First-principles data

We ran HSEsol on Ba4 O9 Ta2 (space group P63/m, No. 176) ((0001) in-plane biaxial strain of -2.4%) and found that its calculated bandgap is 5.54 eV.
We ran PBEsol on C3 Ge3 Si5 Sn1 (space group Pm, No. 6) and found that its length of lattice vector a is 6.769 angstrom, its lattice parameter b is 3.171 angstrom, its c-axis length is 8.462 angstrom, its density ρ is 4.692 g/cm^3, its average nearest-neighbour interatomic distance is 2.077 angstrom and its cell angle beta (conventional cell) is 91.22 deg.
We ran PBEsol on Ni2 Sc1 V1 (space group P4/mmm, No. 123) and found that its density of electronic states g(E) within roughly 0.2 eV on either side of the Fermi level is 1.269 states/eV per atom and its Fermi velocity averaged over the Fermi surface is 2.343 10⁵ m/s.
We ran PBEsol on Nb1 O10 Ta2 V1 (space group Pm, No. 6) and found that its CBM effective mass is 0.62 mₑ.
We ran AM05 on cubic Laves phase LuAl2 (space group Fd-3m, No. 227) and found that its density of electronic states g(E) within roughly 0.2 eV on either side of the Fermi level is 0.610 states/eV per atom.
We ran PBE on Cl6 Cs1 Pt1 Rb1 (space group F-43m, No. 216) (P = 4 GPa) and found that its hole effective mass (harmonic mean over directions) is 2.702 mₑ.
When spinel MnIn2O4 is calculated with r2SCAN, the calculated minimum vertical band gap is 0.992 eV.
When Ag4 Ge2 Zr3 (space group P-62m, No. 189) ((0001) in-plane biaxial strain of -1%) is calculated with rVV10, the density of electronic states g(E) within roughly 0.2 eV on either side of the Fermi level is 0.444 states/eV per atom.
We ran SevenNet-l3i5 (machine-learned potential) on Co1 Ni1 Te2 (space group P-3m1, No. 164) (uniaxial [0001] strain of -1%) (remark: without LO-TO splitting) and found that its highest optical phonon frequency at Γ is 215 cm^-1.
When Si3GeSn2 (space group I-4m2) is calculated with PBE (remark: without LO-TO splitting), the highest optical phonon frequency at Γ is 357 cm^-1.
When Cd1 Se1 Te1 Zn1 (space group R3m, No. 160) is calculated with PBEsol, the length of lattice vector a is 4.300 angstrom, the c-axis length is 21.02 angstrom, the density ρ is 5.688 g/cm^3, the average nearest-neighbour interatomic distance is 2.537 angstrom, the shortest Cd–X distance (X in the first shell) is 2.640 angstrom and the maximum distance from Cd to its first-shell neighbors is 2.803 angstrom.
When Ga1 In4 P5 (space group R3m, No. 160) is calculated with MACE-MPA-0 (machine-learned potential), the min. optical phonon freq. at Γ (imag. as negative) is 41.01 cm^-1.
When Hf1 S4 Sn1 (space group Cmmm, No. 65) ((001) in-plane biaxial strain of +1.5%) is calculated with MACE-MPA-0 (machine-learned potential), the volume per atom is 23.4 A^3/atom.
We ran r2SCAN on Zn2InAlO5 (space group P63/mmc) (+2% biaxial strain in the (0001) plane, other dimensions held) and found that its average nearest-neighbour interatomic distance is 1.966 angstrom, its shortest Al–X distance (X in the first shell) is 1.881 angstrom and its maximum distance from Al to its first-shell neighbors is 1.914 angstrom.
When Co1 Mo2 (space group Fm-3m, No. 225) (P = 3 GPa) is calculated with SCAN, the density of electronic states g(E) within roughly 0.2 eV on either side of the Fermi level is 1.133 states/eV per atom and the Fermi velocity averaged over the Fermi surface is 3.532 10⁵ m/s.
In the lab, SiC (R3m) shows a band gap of 2.86 eV (21R, 4.2 K, indirect, exciton gap (exciton binding energy not added)). We ran r2SCAN+rVV10 on 21R-SiC and found that its calculated bandgap is 2.19 eV.
We ran SevenNet-l3i5 (machine-learned potential) on Li1 Na1 O6 Ta2 (space group R32, No. 155) and found that its min. optical phonon freq. at Γ (imag. as negative) is -121.4 cm^-1.
In experiments on unstrained Cu6 Sn5 (C2/c), the band gap is 0 eV (metallic, no gap). When Cu6 Sn5 (space group C2/c, No. 15) ((001) in-plane biaxial strain of -1.5%) is calculated with WC, the calculated bandgap is 0.00 eV.
When Al2 O6 Sr1 Ti1 (space group P4/mmm, No. 123) is calculated with PBE+U, the hole effective mass (harmonic mean over directions) is 0.673 mₑ.
We ran PBE+U on CsRbMn2F10 (space group Pmc21) and found that its length of lattice vector a is 5.462 angstrom, its lattice parameter b is 7.922 angstrom and its c-axis length is 11.42 angstrom.
We ran PBE on Mn1 Zr3 (space group P4/mmm, No. 123) and found that its density of electronic states g(E) within roughly 0.2 eV on either side of the Fermi level is 1.322 states/eV per atom and its Fermi velocity averaged over the Fermi surface is 2.991 10⁵ m/s.
In experiments on SrCd (Pm-3m), a = 4.011 Å (CsCl type). We ran PBE on CsCl-type SrCd and found that its density ρ is 4.925 g/cm^3, its average nearest-neighbour interatomic distance is 3.525 angstrom, its length of lattice vector a is 4.071 angstrom and its average of the 8 shortest interatomic distances from the Cd site is 3.525 angstrom.
When C4 Cr4 Ti1 V1 (space group C2/m, No. 12) is calculated with PBE, the density ρ is 6.038 g/cm^3, the average nearest-neighbour interatomic distance is 1.976 angstrom, the length of lattice vector a is 13.62 angstrom, the lattice parameter b is 2.887 angstrom, the c-axis length is 5.002 angstrom and the cell angle beta (conventional cell) is 97.04 deg.
We ran LDA on Al1 O8 Sc3 Zn2 (space group R-3m, No. 166) ((0001) in-plane biaxial strain of +1%) and found that its calculated bandgap is 3.04 eV.